InZnAu4La [I-4m2] by DFT-PBEsol => formation energy -0.5 eV/atom
CdZnSSe [Cm], P = 0.5 GPa by DFT (LDA) => calculated band-gap energy 0.8 eV [lab value: Cd0.5Zn0.5S0.5Se0.5 (wurtzite, P63mc): band gap 2.45 eV (film, 300 K, optical transmission)]